Computed values

Hf2ZrTiN4 in Cm
functional: rSCAN
density of electronic states g(E) within roughly 0.2 eV on either side of the Fermi level: 0.347 states/eV per atom

ilmenite-type LiNbO3 in R-3
functional: RPBE
remark: doubtful: it includes the strain energy of another functional's geometry
E_form: -2.47 eV atom⁻¹
lab value: LiNbO3 (hexagonal, R3c): formation enthalpy = -1365.2 kJ/mol (298 K)

Ga2TeSe, sheet
functional: r2SCAN meta-GGA
remark: doubtful
EA: 4.05 eV

AlN, +1% uniaxial deformation along [11-20]
functional: revPBE+D3(BJ)
calculated minimum vertical band gap: 4.422 eV
lab value: unstrained AlN (adamantine, P63mc): band gap = 6.2 eV (300 K)

tetragonal PbSrZr2O6 in No. 123, under 9 GPa
functional: DFT (PBE)
change in cell volume: -5.084 %

rhombohedral Cd3MgS3Se in No. 160
functional: HSEsol
calculated electronic band gap: 2.37 eV

tetragonal Co2HfSi2 in No. 139
functional: DFT (PBE)
density of electronic states g(E) within roughly 0.2 eV on either side of the Fermi level: 0.526 states/eV per atom

cubic K2SeBr6 in No. 225, -2% uniaxial deformation along [110]
functional: PBEsol+D3(BJ)
remark: doubtful
conduction-band effective mass: 0.24 m_0

tetragonal InP in No. 140
functional: MACE-MPA-0 (machine-learned potential)
mean atomic volume: 21.4 Å^3/atom
lab value: InP (F-43m): volume = 25.27 Å³/atom (diffraction)

6R-TaS2 in No. 160, initial symmetry R3m, configuration 2
functional: DFT-LDA
density of electronic states g(E) within roughly 0.2 eV on either side of the Fermi level: 0.533 states/eV per atom

trigonal K3NaMn2F8 in No. 164
functional: r2SCAN meta-GGA
total magnetic moment per atom: 0.71 μB per atom

WMo3S8 in Pm
functional: DFT-LDA
E_form: -1.00 eV atom⁻¹

tetragonal CaRuO3 in No. 140, at the lattice parameters of SrRuO3
functional: DFT (PBEsol)
average nearest-neighbor distance: 2.081 Å
average nearest-neighbor distance at the 12-coordinate Ca site: 2.777 Å

HoOs2Sn2 in I4/mmm
functional: r2SCAN meta-GGA
total magnetic moment per atom: 0.77 μB per atom

MoSTe, sheet
functional: HSEsol
remark: doubtful: the step to a band edge, which was taken from another method's bands, may not hold here
ionisation energy: 5.56 eV

ZnGeN2 in R3m
functional: PET-OMAD-S (machine-learned potential)
G_Hill: 77.78 GPa
E_VRH: 200.5 GPa
single-crystal elastic constant C11: 281.7 GPa
single-crystal elastic constant C12: 111.5 GPa
single-crystal elastic constant C13: 82.06 GPa
single-crystal elastic constant C33: 308.2 GPa